{"compound": "tetragonal SiS2", "method": "PBEsol", "remark": "without LO-TO splitting", "highest zone-center phonon frequency [cm⁻¹]": 541, "observed": "SiS2 (bulk chain structure of edge-sharing tetrahedra, Ibam): highest zone-centre phonon = 630 cm⁻¹ (Raman)"}
{"compound": "rock-salt LiCl", "space_group": "Fm-3m", "method": "HSE06", "theoretical band gap [eV]": 7.95, "observed": "band gap = 9.4 eV (NaCl structure)"}
{"compound": "antifluorite Na2O", "method": "mBJ", "mean electron effective mass [electron masses]": 0.55}
{"compound": "calcium tungsten oxide CaWO4", "space_group": "I41/a", "method": "PET-OMAD-S (machine-learned potential)", "shear modulus (Hill average) [GPa]": 28.31, "Young's modulus (Hill average) [GPa]": 76.12, "elastic constant C11 [GPa]": 142.2, "elastic constant C12 [GPa]": 69.54, "elastic constant C13 [GPa]": 47.10, "elastic constant C33 [GPa]": 127.9, "observed": "shear modulus = 37.23 GPa (tetragonal, 293 K, Hill average of measured adiabatic single-crystal elastic constants), Young's modulus = 96 GPa, C11 = 150.6 GPa (4.2 K, ultrasound velocities), C12 = 55.4 GPa (single crystal, 293 K), C13 = 50.4 GPa (single crystal, 293 K), C33 = 130.2 GPa (300 K, ultrasound velocities)"}
{"compound": "lanthanum scandium phosphide LaScP2", "space_group": "P4/mmm", "method": "PBEsol", "density of states within about 0.4 eV of the Fermi level [states/eV per atom]": 0.186, "shear modulus (Hill average) [GPa]": 50.97, "Young's modulus (Hill average) [GPa]": 126.8, "highest zone-centre vibration of the computed cell [cm⁻¹]": 324.1, "energy of mixing from LaP and ScP in the Fm-3m structure [meV/atom]": 184.1, "Poisson's ratio (Hill average)": 0.244}
{"compound": "barium aluminum silicide BaAlSi", "space_group": "P-6m2", "system": "keeping the BaAlGe lattice", "method": "PBEsol", "electrons' mean free path at 300 K [nm]": 2.973}
{"compound": "WV2", "space_group": "Fd-3m", "system": "on the lattice of TaV2", "method": "PET-MAD-S 1.6 (machine-learned potential)", "shear modulus (Hill average) [GPa]": 61.63, "Young's modulus (Hill average) [GPa]": 165.3, "elastic constant C11 [GPa]": 279.8, "elastic constant C12 [GPa]": 120.3, "elastic constant C44 [GPa]": 51.82, "Poisson's ratio (Hill average)": 0.341}
{"compound": "tetragonal ZrH2", "system": "uniaxial strain ε = -1.2% along [100]", "method": "r²SCAN", "resistivity at 300 K [μΩ cm]": 16.2}